| compound | space group | case | observed | functional | remark | result |
|---|---|---|---|---|---|---|
| monoclinic SnCl2 | C2/m, No. 12 | -1.2% biaxial strain in the (100) plane | unstrained SnCl2 (Pnma): band gap = 3.9 eV (300 K, diffuse reflectance) | HSE06 | - | calculated smallest direct gap 3.179 eV |
| Nb2NiAl3 | R-3m | - | - | PBEsol | without LO-TO splitting | top optical phonon 538 cm-1 |
| hexagonal V4GeSiN2 | P-6m2, No. 187 | - | - | HSE06 | - | calculated band gap 0.00 eV |
| monoclinic Ag3PS2Te2 | C2, No. 5 | - | - | r2SCAN+SOC | doubtful: it includes the strain energy of another functional's geometry | energy of formation -0.12 eV/atom |
| monoclinic Ca5AsP7 | Cm, No. 8 | - | - | LDA | - | calculated smallest direct gap 0.995 eV |
| monoclinic PtV2S4Se2 | C2/m, No. 12 | - | - | PBEsol+DMFT | - | largest lasting moment of a d shell in the paramagnet 0.064 μB; largest instantaneous moment of a d shell 1.768 μB; mass enhancement of the quasiparticles 1.079 |
| orthorhombic Ga2AlN2P | Imm2, No. 44 | +1% biaxial strain in the (100) plane | - | r2SCAN | - | volume 14.0 Å³/atom |
| trigonal BaInBi | P3m1, No. 156 | - | - | rSCAN | - | calculated band gap 0.56 eV |
| tetragonal SrCuFeB2 | I-4m2, No. 119 | - | - | HISS | - | calculated band gap 0.00 eV |
| tetragonal TiCo2Pt | P4/mmm, No. 123 | -2.25% biaxial strain in the (001) plane, other dimensions held | - | r2SCAN | doubtful | lowest optical phonon at the zone centre (negative if imaginary) 158.8 cm⁻¹ |
| trigonal TaVMoS6 | P3m1, No. 156 | - | - | rVV10 | - | net moment 0.10 μB/atom |
| orthorhombic PtPdAgZn | Pmmm, No. 47 | - | - | HSEsol | without LO-TO splitting | top optical phonon 222 cm-1 |